* Mg5ZnO6 (#187): PBE0-1/3 calculated band gap 5.90 eV
* HfVAl2 (#139): HSE06 (remark: without LO-TO splitting) highest zone-center phonon 322 cm⁻¹
* L21 TaFe2Al, +0.8% biaxial strain in the (110) plane: mBEEF calculated smallest direct gap 0.896 eV
* Cd4SSeTe2 (#160): mBEEF hole mass (harmonic mean over directions) 0.260 m_e
* AgAlGeSeS3 (#1): r2SCAN+D3(BJ) (remark: doubtful) hole mass (harmonic mean over directions) 1.347 m_e
* AgPt3Cu2Al2 (#69): EAM (force field) (remark: doubtful: it relaxed to a cell whose proportions differ from the given one's by over 8%) shear modulus (Hill average) 58.52 GPa, Young's modulus (Hill average) 158.3 GPa, highest zone-centre vibration of the computed cell 316.4 cm⁻¹, energy of mixing from Pt2CuAl and Ag2CuAl in the P4/mmm structure 68.69 meV/atom, Poisson's ratio (Hill average) 0.352, longitudinal speed of sound in a polycrystal 4.486 km/s
* SnCdSeTe (P63mc): r2SCAN+rVV10 lattice constant a 4.250 Å, lattice constant c 16.87 Å, density 5.508 g/cm³, mean distance to the nearest neighbour 2.750 Å
* γ-TeO2, +3% shear strain between [010] and [001]: PBEsol lowest optical phonon at the zone centre (negative if imaginary) 56.30 cm⁻¹, mean electronic relative permittivity 5.440, long-wavelength refractive index (mean over directions) 2.332; vs observed: unstrained TeO2 (alpha, tetragonal paratellurite, P41212): electronic permittivity 5.38 (single crystal, along c, 300 K, FT-IR reflectance); unstrained TeO2 (phase not stated): refractive index 2.26 (at 633 nm, circularly polarised light)